We ran HSE06@PBE on a sheet of alpha-GeSe (Pnma) (2 layers) and found that its CBM depth below vacuum is 3.35 eV. Measurements on GeSe (Pnma) find an electron affinity of 4.27 eV (ionisation energy less the band gap). We ran GGA-PBE on the (010) orthorhombic Nb2O5 surface (Pmmn, no. 59) (d_slab = 13.0 Å) and found that its theoretical minimum direct band gap is 2.283 eV. As measured, bulk Nb2O5 (orthorhombic, Pbam) has a band gap of 3.5 eV. We ran r²SCAN on a neutral Sc vacancy in ScInN2 (R-3m) (28-atom cell) and found that its average outward breathing displacement of the defect's nearest neighbours is 0.172 Å and its maximum host-atom displacement is 0.173 Å. We ran PBE+rVV10L on P substituting for O in stishovite (SiO2) (P42/mnm) (under +1% of biaxial strain in the (001) plane, 1 in 16) and found that its net spin magnetisation per cell is 1 μ_B and its largest single-site spin moment (m_max) is 0.403 μ_B. We ran HSE on a sheet of GeTiO3 (R-3) (1 layer) and found that its CBM depth below vacuum is 3.47 eV. We ran DFT-LDA on the (010) monoclinic ordered MgSe0.25Te0.75 surface (Cm, no. 8) (d_slab = 9.0 Å) and found that its CBM depth below vacuum is 3.55 eV. We ran GGA-PBE on the (010) surface of Fe3Co (Cmmm) (4.0 Å film) and found that its work function φ is 4.76 eV. When the (001) δ′-Ti2N surface (I4_1/amd, no. 141) (d_slab = 6.7 Å) is calculated with GGA-PBE, the mean nearest-neighbour distance is 2.054 Å, the distance between the top and bottom atomic planes of the slab is 4.682 Å and the shortest interatomic contact is 1.997 Å. We ran HSE on zinc-blende AlP (F-43m) and found that its theoretical minimum direct band gap is 4.026 eV. Measurements on it find a smallest direct gap of 3.6 eV (298 K, at zone centre). We ran GGA-PBEsol on the (110) tetragonal MnCoFe2 surface (P4/mmm, no. 123) (d_slab = 5.9 Å) and found that its average DOS within approximately ±0.2 eV of the Fermi level is 1.241 states/eV per atom, its spin polarization P close to the Fermi level is 8.10 % and its largest single-site spin moment (m_max) is 2.922 μ_B. We ran DFT-LDA on the (101) surface of RbInTe2 (I4/mcm) (11.3 Å film) and found that its ionization potential (IP) is 4.89 eV. When P on the S site in hexagonal MoWS2Te2 (P-6m2, no. 187) (biaxially strained by -1.6% in the ordered crystal's own (0001) plane, 1 out of 8) is calculated with HSE, the theoretical electronic gap between occupied and empty levels is 0.000 eV. We ran HSE on a two-dimensional crystal of CdI2-type MgBr2 (number of layers: 2) and found that its theoretical E_g is 5.90 eV. In experiments on bulk MgBr2 (P-3m1), the band gap is 8.2 eV. When the (100) monoclinic BiAuTe4 surface (P2/m, no. 10) (d_slab = 5.9 Å) is calculated with GGA-PBEsol, the work function φ is 4.96 eV. We ran GGA-PBEsol on Hf on the Ti site (site 2 of 2) in monoclinic ordered Zr0.25Ti0.75Si2 (Cm, no. 8) (sublattice concentration 1/6) and found that its substitutional energy is 0.12 eV. We ran HSE06@PBE on a sheet of Pt3Se2S4 and found that its theoretical E_g is 2.33 eV. We ran GGA-PBE on tetragonal CaB2C2 (I4/mcm, no. 140) and found that its formation energy per atom is -0.38 eV per atom. We ran GGA-PBEsol on a (0001)-cut slab of La (thickness ≈ 9 Å, Ca substituted for the outermost La) (remark: doubtful: the average over energy may be far from the value at the Fermi level itself, and can even change the other way) and found that its average DOS within approximately ±0.2 eV of the Fermi level is 2.417 states/eV per atom. When Ti2SnO6 (C222) is calculated with GGA-PBEsol (remark: doubtful), the hole effective mass (harmonic mean over directions) is 2.763 m_e. We ran GGA-PBEsol on neutral N in an interstitial position in Pd (27-atom supercell, referenced to the pure elements) and found that its E_form is 1.34 eV. When monoclinic ScYN2 (C2/m, no. 12) is calculated with PET-OMat-S+D3(BJ) (machine-learned potential), the polycrystalline shear modulus in the Voigt-Reuss-Hill approximation is 134.8 GPa, the Young's modulus (Voigt–Reuss–Hill average) is 321.8 GPa and the ν_H is 0.194. We ran r²SCAN+D3(BJ) on a neutral Se vacancy (site 1 of 4) in orthorhombic W3NbSe8 (Pmm2, no. 25) (supercell size: 24 atoms) and found that its average DOS within approximately ±0.4 eV of the Fermi level is 0.172 states/eV per atom. We ran PET-OMAD-S (machine-learned potential) on the (100) tetragonal PbPd2Y2 surface (P4/mbm, no. 127) (d_slab = 7.7 Å) and found that its surface energy γ is 1.15 J/m2. When the (11-20) hexagonal CuCo surface (P-6m2, no. 187) (d_slab = 8.7 Å) is calculated with GGA-PBE, the work function φ is 4.46 eV.